rhombohedral CrAgTe₂ (space group R3̄m, No. 166) / r2SCAN+rVV10 / calculated density 7.24 g/cc / energy above the convex hull of competing phases 63 meV/atom / E_coh per atom 3.24 eV/atom / D(EF) 0.19 per eV per atom
orthorhombic ordered InSb₀.₂₅As₀.₇₅(1 1 0) slab (space group Cmcm, No. 63) / r2SCAN+rVV10 / surface energy 0.42 J m⁻²
orthorhombic Be₈BCl₃F₁₆ (space group Pmm2, No. 25) / DFT (r2SCAN) / net magnetization 0.00 μB/atom
alpha-VSr₂O₄ / r2SCAN+U / bulk modulus B0 131 GPa; vs experiment: bulk modulus = 135 GPa (powder, Vinet fit)
rhombohedral SnAl₃Au₂(0001) slab (space group R3̄m, No. 166) / DFT (r2SCAN) / WF 4.46 eV
orthorhombic Al₂ZnP₂S (space group Pmn2₁, No. 31) / hybrid DFT (HSE06) (remark: or more) / mh* in the heaviest direction (HSE06) 50 m_0
orthorhombic MgInO₄B(1 1 0) slab (space group Pnma, No. 62) / r2SCAN+rVV10 / surface energy 1.15 J m⁻²
trigonal HgGeTe(011̄1) slab (space group P3m1, No. 156) / r2SCAN+rVV10 / surface energy 0.36 J m⁻²
orthorhombic TiCr₂O₅ (space group Cmcm, No. 63) / r2SCAN+U / average volume per atom 11.1 A^3/atom
rhombohedral Al₂Yb₄Sb₂Se₃ (space group R3̄m, No. 166) / DFT (r2SCAN) / rigidity modulus 36 GPa / Young's modulus (Y) 88 GPa
BiIn3Te4 (space group I4/mmm) / r2SCAN+rVV10 / equilibrium crystal shape (ECS) elongation 1 / Wulff shape flatness 1 / proportion of the equilibrium particle surface occupied by the dominant facet type 33 % / Wulff-shape surface energy Σγ_hkl A_hkl/ΣA_hkl 0.40 J m⁻² / formation energy ΔEf for a 5 nm crystallite -0.225 eV/atom / Wulff shape sphericity Ψ 0.96
tetragonal ordered BeGe₀.₅Si₀.₅P₂ (space group I4̄, No. 82) / hybrid DFT (HSE06) / theoretical minimum direct band gap 1.91 eV
orthorhombic copper metavanadate (CuV₂O₆) (space group Pbcn, No. 60) / r2SCAN+U+rVV10 / theoretical minimum direct band gap 1.57 eV
CsLiO (space group Cmce) / optB86b-vdW / net magnetization 0.00 μB/atom
cubic ordered GaAs₀.₈₇₅P₀.₁₂₅(1 0 0) slab (space group F4̄3m, No. 216) / DFT (r2SCAN) / surface energy 1.00 J m⁻²
orthorhombic TaSr₂Na₃O₆(1 0 3) slab (space group Fddd, No. 70) / DFT (r2SCAN) (remark: on (103)) / dissociative adsorption barrier of gas-phase H₂ (r2SCAN) 0 eV
cubic AlY₃ (space group Pm3̄m, No. 221) / DFT (PBEsol) / net magnetization 0.00 μB/atom
trigonal Ir₂Os(011̄1) slab (space group P3̄m1, No. 164) / r2SCAN+rVV10 / WF 5.54 eV
Cs3K(TeO3)2 (space group P-3m1), (0001) surface / band alignment (HSE06, as a correction to r2SCAN+rVV10) (remark: about 0.5 eV more on a face of like energy) / lowest barrier to carrier injection from silicon with the HSE06 hybrid functional -0.86 eV / HSE06 hole barrier Φh from Si at the lowest-energy surface -0.86 eV
tetragonal PaGaSe₄ (space group I4₁/a, No. 88) / DFT (r2SCAN) / average volume per atom 24.6 A^3/atom
KH2S3 (space group P1) / derived from HSE06, and from the study of self-trapping (r2SCAN+rVV10, with the carrier's self-interaction removed) / theoretical band gap minus the self-trapped hole level depth 1.57 eV
Rb3La3Ta4NbReO21 (space group P1) / r2SCANh / ΔEf -3.04 eV/atom
hexagonal Co₃Mg₂Ge (space group P6₃/mmc, No. 194) / DFT (r2SCAN) / calculated density 5.99 g/cc / energy above the convex hull of competing phases 40 meV/atom / E_coh per atom 3.72 eV/atom / D(EF) 0.66 per eV per atom
orthorhombic BiAgRaTe₃ (space group Cmcm, No. 63) / r2SCANh / theoretical band-gap energy 1.76 eV